First-principles data

At the r2SCAN+rVV10 level, AgPbSbS3 [P21/c] shows a formation energy from the elements of -0.40 eV atom⁻¹. At the r²SCAN level, C15b MgNdNi₄ shows a middle principal plasma frequency normalised by the highest of 1, a solar absorptance of a flat surface of 38 %, a visible light transmission (VLT) at 10 nm film thickness of 28 %, a quasi-static Q_LSPR (−ε1/ε2) at 800 nm of 0.17, a reflectance at 800 nm of 63 % and a reflectivity difference ΔR between polarisations at λ = 800 nm of 0 points. According to r2SCAN+U, AgCrF₆ [P-1] has a maximum atomic magnetic moment μ_max of 1.57 Bohr magnetons, a magnetization of 0.11 T and an energy by which FM order is favored over the best competing order of -58 meV per magnetic atom. At the r²SCAN level, Ba₃BrO₂ [P2₁/m] shows a formation energy from the elements of -2.49 eV atom⁻¹. At the r2SCAN+D4 level, the (0001) surface of hexagonal Bi2Ge2Te5 [P-3m1] shows a valence band maximum below the vacuum level of 5.17 eV. At the r2SCAN+U level, Cu₉O₃₂P₈ [P-1] (remark: the magnetic order is undecided) shows a maximum atomic magnetic moment μ_max of 0.74 Bohr magnetons, a magnetization of 0.06 T and an energy by which FM order is favored over the best competing order of 0.0 meV per magnetic atom. At the r²SCAN level, Bi₆O₂₇Ru₈Zn₂ [C2] shows a G-modulus of 75 GPa and an elastic modulus (E) of 190 GPa. According to r2SCAN+rVV10, B₄CaFe₄ [P4₂/n] has a maximum atomic magnetic moment μ_max of 1.79 Bohr magnetons, a magnetization of 0.00 T, an absolute DOS spin polarization at EF of 0.00 % and an energy by which FM order is favored over the best competing order of -97 meV per magnetic atom. According to r²SCAN, Zr3Rh [I-42m] has a cell volume per atom of 20.6 Å3/atom. According to r2SCAN+rVV10, GePdTe₄ [P2/m] has a formation energy from the elements of -0.17 eV atom⁻¹. At the HSE level, YBO₃ (yttrium orthoborate) [R-3c] shows a cell volume per atom of 11.9 Å3/atom. Experimentally, YBO3 (Cmcm) has a volume of 10.89 Å³/atom (diffraction). At the Boltzmann equation in r2SCAN level, MgBeTe2 [I-42d] shows a Wigner coherence term as a fraction of the total lattice thermal conductivity at 300 K (r2SCAN, Boltzmann transport) of 0.71 %, a ratio of maximum to minimum directional lattice thermal conductivity at 300 K from the Boltzmann transport equation with the r2SCAN functional of 1.14, a lattice thermal conductivity along the least conductive direction at 300 K (BTE, r2SCAN) of 14.63 W/m-K, an average relative linewidth ⟨Γ/ω⟩ at 300 K from the r2SCAN phonon Boltzmann equation of 0.50 % and a κl,avg at T = 300 K (r²SCAN) of 16.02 W/m-K. According to r²SCAN, CaO₆Sr₅ [C2/m] has a κL along the highest-κ direction at 300 K (r2SCAN, BTE) of 7.10 W/m-K. According to r²SCAN, Sc3Bi2Se [Fddd] has a density of 7.05 g/cm^3, an energy relative to the most stable decomposition products of 47 meV atom⁻¹, a cohesive energy of 4.33 eV atom⁻¹ and a N(EF) of 0.44 per eV per atom. According to r2SCAN+rVV10, Ag₂GeHgS₃Te [Cm] has a formation energy from the elements of -0.22 eV atom⁻¹. At the r2SCAN0 level, La₂O₉Si₃ [P-1] (remark: without LO-TO splitting) shows a highest Γ-point phonon frequency of 1084 cm-1.